Calculated properties

compound	space group	system	method	remark	result	measured
GeSi₄C₄Sn	Imm2	+1% (001) biaxial strain	r²SCAN	-	density of states N(E) averaged over approximately EF ± 0.2 eV 0.085 states/eV per atom	-
ZrRuP	P-62m	on the lattice of TiRuP	r²SCAN	-	calculated band gap 0.0 eV	unstrained ZrRuP (hexagonal ZrRuSi type (ordered Fe2P), P-62m): band gap 0 eV (a metal, no gap)
Bi₂Te₂Se	R3m	-	rev-vdW-DF2	-	conduction-band effective mass 0.10 mₑ	-
MnFePt₆	Fm3̄m	-	GGA-PBEsol	-	volume 14 Å^3/atom	-
La2FeScO6	P4/mmm	at 10 GPa	r²SCAN	-	density of states N(E) averaged over approximately EF ± 0.2 eV 0.185 states/eV per atom; spin polarization near the Fermi level -46.62 %	-
Ag₂InN₂I	I4̄m2	+1% (001) biaxial strain	GGA-PBEsol	-	strain perpendicular to the (001) plane -0.980 %	-
CsRbPtCl₆	F4̄3m	2 GPa	GGA-PBEsol	-	volume 25 Å^3/atom	-
TaNb2VN4	R3m	-	PET-OMat-S (machine-learned potential)	-	K0 255 GPa	-
Pb₃ZnTe₄	R3̄m	-	GFN1-xTB (tight binding)	without LO-TO splitting	maximum zone-center phonon frequency (no LO-TO splitting) 164 1/cm	-
W₄S₃Se₂Te₃	Pm	(001) in-plane biaxial strain of +3%, no out-of-plane cell relaxation	rev-vdW-DF2	-	average in-plane stress (tensile positive) 5.625 GPa	-
WRu₄Ir	Amm2	-	GGA-PBEsol	-	a-axis lattice constant 4.310 angstrom; b lattice parameter 2.724 angstrom; c 14.13 angstrom; density ρ 15.62 g/cm^3; ⟨dNN⟩ 2.659 angstrom; minimum first-shell distance around W 2.651 angstrom	-
Sc₂ZrN₂S₂	P6̄m2	-	RPBE	-	orientationally averaged effective hole mass (harmonic average) 0.261 mₑ	-
antiperovskite ZnCNi₃	-	-	DFT-LDA	-	volume 10 Å^3/atom	-
TlCrTe2	P4/mmm	-	DFT-LDA	-	density of states N(E) averaged over approximately EF ± 0.2 eV 0.489 states/eV per atom; mean Fermi speed 6.161 10⁵ m/s; spin polarization near the Fermi level 21.56 %; largest local spin magnetic moment μ_spin 3.959 Bohr magnetons	-
defect chalcopyrite cadmium aluminum selenide	I4̄	+0.8% (001) biaxial strain	SevenNet-0 (machine-learned potential)	-	volume 27 Å^3/atom	unstrained CdAl2Se4 (I-4): volume 25.20 Å³/atom (diffraction)
Ti₆Ni₇Ga₁₆	Fm3̄m	-	GGA-PBEsol	-	density of states N(E) averaged over approximately EF ± 0.4 eV 0.435 states/eV per atom	-
WC-type niobium nitride	-	-	SCAN	doubtful: it includes the strain energy of another functional's geometry	formation energy per atom -1.4 eV atom⁻¹	NbN (hexagonal): formation enthalpy -55.9 kcal/mol (298 K)
ferroelectric cesium dihydrogen phosphate	-	-0.8% (001) biaxial strain	GGA-PBEsol	without LO-TO splitting	maximum zone-center phonon frequency (no LO-TO splitting) 2312 1/cm	unstrained CsH2PO4 (P21): highest zone-centre phonon 2680 cm⁻¹ (80 K, Raman)
CoCr₃O₇	R3̄	-	PBE+U	-	formation energy per atom -1.8 eV atom⁻¹	-
LiGa₂	P6/mmm	-	GGA-PBEsol	-	c 3.008 angstrom; Li-site bond length averaged over the 12 nearest neighbours 2.922 angstrom	-
Mo₂RuCuAl₈	Pmm2	+2% (001) biaxial strain	PET-OMAD-S (machine-learned potential)	-	strain energy 12.14 meV atom⁻¹; average in-plane stress (tensile positive) 5.344 GPa	-
MnRuO3	R3c	+2% biaxial strain in the (0001) plane	r²SCAN	doubtful	magnetization M 0.6 μB/atom	-
BaFCl	P4/nmm	-1.5% (100) biaxial strain	PBEsol+D3	-	orientationally averaged effective hole mass (harmonic average) 1.342 mₑ; strain energy 3.382 meV atom⁻¹; average in-plane stress (tensile positive) -1.338 GPa	-
cubic diamond (carbon)	-	12 GPa	r²SCAN	-	a-axis lattice constant 3.533 angstrom; density ρ 3.618 g/cm^3; ⟨dNN⟩ 1.530 angstrom; minimum first-shell distance around C 1.530 angstrom; distance from C to its farthest first-shell neighbor 1.530 angstrom; relative volume change -2.513 %	C (diamond (bort), Fd-3m) at ambient pressure: density 3.5 g/cm³; C (diamond, Fd-3m) at ambient pressure: a = 3.56 Å (298 K)
tungsten trioxide	Pbca	-	GGA-PBE	-	a-axis lattice constant 7.561 angstrom; b lattice parameter 7.843 angstrom; c 7.723 angstrom; density ρ 6.724 g/cm^3; ⟨dNN⟩ 1.813 angstrom; minimum first-shell distance around O 1.787 angstrom	WO3 (P21/c): density 7.16 g/cm³
L12 TiPd₃	-	-	GGA-PBE	-	mean Fermi speed 2.516 10⁵ m/s	-
Cu2ZnGeSe4	I-4	-2.25% biaxial strain in the (001) plane, other dimensions held	PET-OMat-S+D3(BJ) (machine-learned potential)	-	strain energy 10.45 meV atom⁻¹; average in-plane stress (tensile positive) -3.644 GPa	-
HfTa₃C₄	Pm3̄m	constrained to the Ta₃NbC₄ lattice	AM05	-	K0 360 GPa	-
Fe₂Pt₃Ni₃	P4mm	-	SevenNet-l3i5 (machine-learned potential)	-	volume 13 Å^3/atom	-
RhPt	R3̄m	-	SevenNet-l3i5 (machine-learned potential)	-	volume 15 Å^3/atom	-
CSi₅	Imm2	-	GGA-PBE	-	density of states N(E) averaged over approximately EF ± 0.2 eV 0.060 states/eV per atom	-
PbAl2SnO6	R32	at 7.5 GPa	GGA-PBEsol	-	volume 10 Å^3/atom	-